As measured, Cu3SbS4 (I-42m) has a volume of 19.49 Å³/atom (diffraction). enargite-type Cu3SbS4 was studied in PET-OMAD-S (machine-learned potential), where its volume equals 18.9 Å³ per atom.

Within HSE06 hybrid DFT, GdCoSi3 (gadolinium cobalt silicide) (Fmm2) is found to have a volume of 15.5 Å³ per atom.

Within DFT-LDA, a (110) slab of intermetallic W2Mo (I4/mmm) (11.1 Å thick film) is found to have a density of states within about 0.2 eV of the Fermi level of 0.800 states/eV per atom.

In the lab, SnNi2U (Fm-3m) shows a = 6.485 Å (diffraction). Within DFT (PBEsol), cubic SnNi2U is found to have a lattice constant a of 6.378 Å.

Within HSE06 hybrid DFT, a Pd_Ag center (next to 2 Ag, 6 Al, 2 Mo and 2 Nb) in intermetallic NbMoAg2Al4 (Pmm2) (substituted fraction x = 1/8) is found to have a density of states within about 0.4 eV of the Fermi level of 0.489 states/eV per atom.

Within r2SCAN meta-GGA, Au3AgRb2Cs2S2Se2 (P1) (remark: doubtful: two programs disagree under PBEsol) is found to have a hole mass (harmonic mean over directions) of 0.466 m_e.

CdPb3SSe3 (Cm) was studied in r2SCAN+rVV10 (remark: doubtful), where its electron effective mass equals 0.23 electron masses.

Within BEEF-vdW, intermetallic Pt2PdAu9 (P4/mmm) is found to have a density of states within about 0.4 eV of the Fermi level of 0.414 states/eV per atom.

The (11-20) surface of CsRbZn2P2 (P-3m1) (8.1 Å film) was studied in HISS, where its calculated band gap equals 2.20 eV.

A neutral Ti vacancy in KTiS2 (R3m) (28-atom cell) was studied in r2SCAN+D3(BJ), where its density of states within about 0.4 eV of the Fermi level equals 0.385 states/eV per atom.

Within PBEsol+DMFT, K2NiF4-type potassium tetrafluorocobaltate(II) is found to have a largest lasting moment of a d shell in the paramagnet of 2.923 μB and a largest instantaneous moment of a d shell of 2.936 μB.

A (100) slab of USiS (P4/nmm) (5.6 Å thick film) was studied in r2SCAN meta-GGA, where its magnetic moment equals 0.75 μB per atom.

A neutral N vacancy (next to 4 In) in In4Al2N5As (Cm) (36-atom cell) was studied in HSE06 hybrid DFT, where its density of states within about 0.4 eV of the Fermi level equals 0.131 states/eV per atom.

A neutral Cd_i center in TlCdSb (thallium cadmium antimonide) (Pnma) (supercell size: 24 atoms) was studied in HSE06 hybrid DFT, where its density of states within about 0.4 eV of the Fermi level equals 0.232 states/eV per atom.

Within rMS-RPBEl, a neutral Pa vacancy in PaP2 (P4/nmm) (24-atom cell) is found to have a density of states within about 0.4 eV of the Fermi level of 0.575 states/eV per atom.

The (10-11) surface of Mn3Ge (P63/mmc) (9.0 Å film) was studied in HISS, where its density of states within about 0.2 eV of the Fermi level equals 0.247 states/eV per atom, its spin polarisation near the Fermi level equals 3.30 % and its largest spin moment on one atom equals 3.869 μB.

Within DFT (PBEsol), a neutral V_P center (site 3 of 3) in Y8P4Se3 (C2/m) (30-atom cell, chemical potentials of the pure elements) is found to have a formation energy of 3.68 eV.

BeSiAs2 (Pmn2_1) was studied in DFT (PBEsol), where its elastic Debye temperature equals 454.0 K.

A (100) film of Y2Ni2Sn (about 7 Å thick (on the ordered crystal's own axes)) was studied in DFT (PBEsol), where its calculated band gap equals 0.00 eV.

Within GAM, Ba4Zn2AgAl (Pmm2) (remark: doubtful: it includes the strain energy of another functional's geometry) is found to have an energy of mixing from Ba4Zn3Al and Ba4Ag3Al in the Pmm2 structure of -10.61 meV/atom.

A (001) slab of cobalt phosphoselenide (CoPSe) (Pbca) (11.1 Å thick film) was studied in HSE12 (remark: doubtful: it includes the strain energy of another functional's geometry), where its surface energy equals 0.71 J/m².

Within DFT-LDA, a neutral Sn_S center (next to 4 Ge and 2 Sn) in SnGe2STe2 (Pm) (24-atom cell, chemical potentials of the pure elements) (remark: doubtful: it includes the strain energy of another functional's geometry) is found to have a formation energy of 1.60 eV.

A neutral H_i center in Cr3B2 (chromium boride) (P4/mbm) (supercell size: 30 atoms) was studied in r2SCAN meta-GGA, where its density of states within about 0.4 eV of the Fermi level equals 0.705 states/eV per atom.

Experimentally, SnSe (orthorhombic, Pnma) has a smallest direct gap of 1.2 eV (300 K). tin(II) selenide (SnSe) (I4/m) was studied in GW (G0W0 from r2SCAN), where its calculated smallest direct gap equals 1.900 eV.